Calculated properties

- LiAu(IO3)4 (C2): r2SCAN meta-GGA self-trapping energy for holes 0.61 eV, STH level depth 1.76 eV
- 10^20.3 cm⁻³ Ga-doped Ge after growth at 900 °C in 10^−2 bar of hydrogen followed by an anneal at 675 °C: our DFT code (r2SCAN) log10 p (cm^-3) 20.30, log10 of the solid solubility limit in atoms/cm³ 20.94
- actinium nitride (Fm-3m): r2SCAN meta-GGA cell volume per atom 21.2 Å³ per atom
- Sr3MgSnO6 (R-3c): DFT (PBEsol) cell volume per atom 14.0 Å³ per atom
- SmLu2Pd2 (R-3), compare: mixture: LDA against the same mixture formation energy with respect to competing phases (LDA) 61 meV atom⁻¹
- −1.5% strained Pd/Ir(111): RPBE d-band center -2.31 eV, lowest ΔE for place exchange with the second layer 0.76 eV, deviation of OH above the scaling line 0.06 eV
- BaScGe (P4/nmm), (001) surface: DFT (PBE) surface energy 0.26 J/m^2
- Cs3BrCl2 (P4/mmm): r2SCAN+rVV10 ρ_calc 4.27 g/cm^3, energy above the convex hull of competing phases 3 meV atom⁻¹, cohesive energy 3.32 eV per atom
- yttrium orthoaluminate (Imma): r2SCAN meta-GGA modulus of rigidity 107 GPa, E-modulus 274 GPa
- Hf3Al (Pm-3m): DFT (PBE) net spin moment 0.00 μB/atom
- Pd6SiSb2 (P-62m): r2SCAN meta-GGA net spin moment 0.00 μB/atom
- Ce4B3C4 (P2/m): r2SCAN+rVV10 ρ_calc 6.78 g/cm^3, energy above the convex hull of competing phases -5 meV atom⁻¹, cohesive energy 6.61 eV per atom, DOS at the Fermi level 0.59 per eV per atom
- Na2MgZnH6 (P21/c): r2SCAN meta-GGA formation energy per atom -0.18 eV per atom
- Pb4OF6 (P-43m): r2SCAN meta-GGA energy above the convex hull of competing phases 28 meV atom⁻¹
- Ge in Si(001) under −3% strain exposed to Sb at Δμ_Sb = −0.07 eV: our DFT code (r2SCAN) γ_surf 0.410 J/m^2, clearing threshold in Δμ -0.987 eV, chemical-potential margin to the nearest phase boundary 0.92 eV, energy of segregation -0.0563 eV
- KNaGdNbO5 (P4/nmm): r2SCAN meta-GGA formation energy per atom -2.90 eV per atom
- GdSI (Pmmn): r2SCAN+D4 exfoliation energy normalised by in-plane area 8.6 meV/Å^2
- ordered PbTe0.5S0.5 (R-3m): HSE06 hybrid DFT computed direct band gap 0.99 eV
- CsCaP (P4/nmm): r2SCAN+rVV10 formation energy per atom -1.01 eV per atom
- AlTaN2 (P63/mmc): r2SCAN meta-GGA net spin moment 0.00 μB/atom
- InSnO3F (P42/m): r2SCAN meta-GGA ρ_calc 6.51 g/cm^3, cohesive energy 4.56 eV per atom
- Pt2Al (Fm-3m): r2SCAN+rVV10 formation energy per atom -0.83 eV per atom [measured: Pt2Al (Pmma): formation enthalpy -264 kJ/mol (quoted from the de Boer 1988 and Pretorius 1991 compilations)]
- Sc3AgO (Pm-3m): r2SCAN meta-GGA formation energy per atom -1.44 eV per atom
- PbTh3Si4O16 (P-4m2): r2SCAN+rVV10 formation energy per atom -3.21 eV per atom
- Na-doped SnSe (10^19.08 cm⁻³) grown at 310 °C with an anion share of 1: VASP (PBEsol with hybrid band edges) (remark: in holes, at the solubility limit) log₁₀(doping limit/cm⁻³) 19.46
- BaCu5Se4 (I-4), element: Cu, temperature: 600, vacancies: 0: PET-MAD corrected by r2SCAN, by classical dynamics log₁₀ D*_Cu (600 K, perfect crystal, value or upper limit) -5.71 log₁₀ of cm²/s, activation energy for Cu diffusion in the perfect crystal from MD with a DFT-corrected potential 0.32 eV
- Ag2BiTaO6 (R3): r2SCAN meta-GGA cell volume per atom 14.2 Å³ per atom
- SrBe2N2 (P-3m1): r2SCAN meta-GGA bulk modulus 141 GPa
- Mg2Zr3As5 (C2/m): r2SCAN meta-GGA computed energy gap 0.00 eV
- ZnTe grown at 950 °C with anion share 1, incorporating 20% CdTe and 10^18.9 lithium atoms per cm³: VASP (PBEsol with hybrid band edges) log10 p (cm^-3) 18.45, acceptor binding energy 0.0457 eV, supersaturation Δμ -0.415 eV
- Rb2SeCl6 (Fm-3m): HSE06 hybrid DFT computed direct band gap 3.40 eV
- Pb2Zn(BO3)2 (R-3): vdW-DF3-opt2 net spin moment 0.00 μB/atom